At the DFT (PBEsol) level, tetragonal Ti4NiAg [No. 123] (-2% equibiaxial strain in (110)) shows a DOS near E_F (about ±0.2 eV) of 0.642 states/eV per atom, a strain energy per atom of 6.679 meV atom⁻¹ and a direction-averaged in-plane stress σ_ip (positive for tension) of -3.752 GPa. At the DFT-LDA level, 2H-MoSSe shows a formation energy from the elements of -0.7 eV atom⁻¹. According to DFT (PBEsol), tetragonal CoPt5 [No. 123] has a mass density of 19.98 g/cm^3, an average nearest-neighbor distance ⟨d_NN⟩ of 2.664 angstrom, a cell parameter a of 2.727 angstrom, a cell parameter along the c axis of 11.56 angstrom and an average distance from the Pt site to its 12 nearest neighbors of 2.744 angstrom. At the rVV10 level, 1T-TiTe2 (uniaxial [11-20] strain of +1%) shows a V/N of 28 A^3/atom. When unstrained TiTe2 (P-3m1) is measured, the volume is 26.76 Å³/atom (diffraction). According to BEEF-vdW, WZnGa2 [I-4m2] has a lowest Γ-point phonon frequency excluding acoustic modes (imaginary reported as negative) of 65.04 cm^-1. According to MS-PBEl, trigonal VSe2 [No. 164] (AFM stacking of FM (10-11) layers) has a calculated energy gap of 0.0 eV. According to r2SCAN meta-GGA, tetragonal Sr4CdS5 [No. 139] has a V/N of 26 A^3/atom. According to HSE06+D3(BJ), PtSn2Nb2S10 [P-3m1] has a calculated energy gap of 0.0 eV.